tin disulfide, two-dimensional crystal, uniaxial strain of +1% parallel to the shortest primitive vector; r2SCAN+D3(BJ) (remark: without LO-TO splitting); maximum zone-center phonon frequency (no LO-TO splitting): 360 cm-1
monoclinic Ba₂LaNbO₆ [C2/m, monoclinic]; DFT-LDA; calculated minimum direct band gap: 3.230 eV
trigonal silicon carbide [P3m1, trigonal]; SevenNet-0 (machine-learned potential); cell volume per atom: 11.3 Å3/atom [experiment: SiC (R3m): volume = 10.35 Å³/atom (diffraction)]
tetragonal copper(I) vanadate [I4̄2m, tetragonal]; DFT (PBE); lattice parameter a: 4.591 Å; c: 9.052 Å; density: 5.319 g/cc; mean nearest-neighbour (NN) spacing: 1.881 Å; minimum first-shell coordination distance d_min of O: 1.777 Å; maximum first-shell bond length around oxygen: 1.777 Å